DFT results

Cu2FeF6 (P-1) was studied in r2SCAN+U, where its volume equals 11.7 Å³ per atom.
Pd2AuGaO5 (P2/m) was studied in r²SCAN, where its volume equals 11.9 Å³ per atom.
hexagonal VO (No. 194) was studied in HSE, where its volume equals 9.8 Å³ per atom. Experimentally, VO (Fm-3m) has a volume of 8.74 Å³/atom (diffraction).
Within r2SCAN+rVV10, orthorhombic MoS (No. 62) is found to have a volume of 17.0 Å³ per atom.